Simulation summary

According to PBEsol, orthorhombic KLaTi₂O₆ (Amm2, no. 38) (initial space group Amm2) has an atomic volume of 12 Å^3/atom.
At the r2SCAN level, Al2Ga4SbPAs4 (Cm) shows an atomic volume of 23 Å^3/atom.
At the HSE06+D3 level, monoclinic SnGeO₃ (P2₁/m, no. 11) shows an atomic volume of 15 Å^3/atom.
According to PBEsol, BaPdGa6 (P4/mmm) (+2% biaxial strain in the (001) plane) has an atomic volume of 20 Å^3/atom.
At the r2SCAN level, monoclinic MgCd₃Se₄ (C2/m, no. 12) (uniaxial strain ε = +1% along [100]) shows an atomic volume of 23 Å^3/atom.
According to rev-vdW-DF2, rhombohedral LaFCl₂ (R3m, no. 160) has an atomic volume of 24 Å^3/atom.
According to r2SCAN, Mg5NiIn (P4/mmm) (-0.75% biaxial strain in the (001) plane) has an atomic volume of 20 Å^3/atom.
At the HSE06 level, rhombohedral KLi₂LaBr₆ (R3, no. 146) shows an atomic volume of 31 Å^3/atom.
At the PET-OMat-S (machine-learned potential) level, tetragonal W₂Cu₅Pt₇Au₂ (I4̄2m, no. 121) shows an atomic volume of 15 Å^3/atom.
According to PET-OMat-S (machine-learned potential), CoRu (P-3m1) has an atomic volume of 13 Å^3/atom.
According to SevenNet-l3i5 (machine-learned potential), cubic KPbF₃ (Pm3̄m, no. 221) has an atomic volume of 23 Å^3/atom.
At the rev-vdW-DF2 level, triclinic HgGaBr₄ (P1̄, no. 2) (under biaxial strain of +3% in the (001) plane) shows an atomic volume of 33 Å^3/atom.
According to PBEsol, trigonal In₆N₃PAs₂ (P3m1, no. 156) (P3m1-ordered, unlike-pair fraction 0%) has an atomic volume of 21 Å^3/atom.
According to SevenNet-0 (machine-learned potential), tetragonal MoCo₃ (I4/mmm, no. 139) has an atomic volume of 12 Å^3/atom. Experiment gives MoCo3 (P63/mmc) a volume of 11.69 Å³/atom (diffraction).
According to r2SCAN+rVV10, benzene I (C₆H₆) (under biaxial strain of +2.25% in the (010) plane) has an atomic volume of 9 Å^3/atom. Measurements on unstrained C6H6 (Pbca) find a volume of 10.30 Å³/atom (150 K, diffraction).
According to PBEsol, rhombohedral GeTeF₆ (R3̄, no. 148) has an atomic volume of 20 Å^3/atom.
According to MS0, trigonal In₂Au₂Sn (P3m1, no. 156) has an atomic volume of 24 Å^3/atom.
At the rVV10 level, orthorhombic Ta₂Se₅ (Pmmn, no. 59) shows an atomic volume of 33 Å^3/atom.
At the MS-B86bl level, Zr2Al3 (Fdd2) shows an atomic volume of 19 Å^3/atom.
According to r2SCAN, Cu2CdGeS2Te2 (Ama2) (+2.4% biaxial strain in the (100) plane) has an atomic volume of 25 Å^3/atom.
According to r2SCAN+D4, monoclinic Ga₃S₄ (C2/m, no. 12) has an atomic volume of 18 Å^3/atom.
At the HSE06 level, tetragonal IrCu₄Al₅ (P4/mmm, no. 123) shows an atomic volume of 13 Å^3/atom.
At the rev-vdW-DF2 level, GeSiC2 (R3m) shows an atomic volume of 12 Å^3/atom.
At the r2SCAN level, monoclinic Cd₂Hg₃Se₂TeS₂ (Pm, no. 6) (P = 3 GPa) shows an atomic volume of 27 Å^3/atom.